DFT results

[HSEsol] Al6P3As2Sb (Pmm2): calculated energy band gap = 1.3 eV
[LDA] AlGaPSb (Pmc21, No. 26): volume per atom = 24 Å³/atom
[PET-MAD-S 1.6+D3(BJ) (machine-learned potential)] MgTe (Fm-3m, No. 225): volume per atom = 26 Å³/atom; vs lab value: MgTe (P63mc): volume = 32.42 Å³/atom (diffraction)
[HISS] GaSiTi (Cmcm, No. 63), -1.2% biaxial strain in the (001) plane: calculated energy band gap = 0.0 eV
[LAK] BC8 Si, +1% biaxial strain in the (111) plane: calculated energy band gap = 0.0 eV; vs lab value: unstrained Si (BC8, Ia-3): band gap = 0.03 eV (direct)
[PBEsol] ZnAl2SnAs4 (I-42m): volume per atom = 24 Å³/atom
[HSE06] BaCaO6Pd2 (Amm2, No. 38): D_calc = 6.590 g/cc, mean NN distance = 2.098 Å, a-axis lattice constant = 7.585 Å, b lattice parameter = 3.144 Å, c lattice constant = 10.28 Å, ⟨d⟩ from the Ba site to its 8 NNs = 2.639 Å
[SevenNet-0 (machine-learned potential)] AgMoRu5W (Amm2, No. 38) (remark: without LO-TO splitting): maximum zone-center phonon frequency (no LO-TO splitting) = 234 cm⁻¹
[PBEsol] F3La3SSe2 (R32, No. 155), on the lattice of Y3Se2SF3 (remark: doubtful): mean high-frequency relative permittivity = 7.014, zero-frequency electronic refractive index (directional average) = 2.648
[SevenNet-l3i5 (machine-learned potential)] Ge6Ta2W (C222, No. 21): lowest optical phonon frequency at Γ (imaginary shown as negative) = 82.19 cm⁻¹
[PBEsol] N2Si (Pa-3, No. 205), +1.2% biaxial strain in the (001) plane: calculated E_g^dir = 5.540 eV
[PBEsol] Cu4GeS6Sn (Cm, No. 8), +2% biaxial strain in the (100) plane: a-axis lattice constant = 6.425 Å, b lattice parameter = 11.46 Å, c lattice constant = 6.623 Å, D_calc = 4.597 g/cc, mean NN distance = 2.288 Å, distance from sulfur to the closest atom in its first coordination shell = 2.263 Å
[GW (G0W0@PBEsol)] As2Mg2Sr (P-3m1, No. 164), +3% uniaxial strain along [0001]: calculated E_g^dir = 2.206 eV
[PET-OMat-S (machine-learned potential)] BeTe2Zn (P-4m2, No. 115), -1.6% uniaxial strain along [110]: strain energy E_s = 1.019 meV/atom, uniaxial tensile stress (negative in compression) = -0.796 GPa
[PET-MAD-S 1.6 (machine-learned potential)] Hg4S4TeZn (Imm2, No. 44) (remark: without LO-TO splitting): maximum zone-center phonon frequency (no LO-TO splitting) = 271 cm⁻¹
[r2SCAN] MgCu2In2S5 (Cm): volume per atom = 22 Å³/atom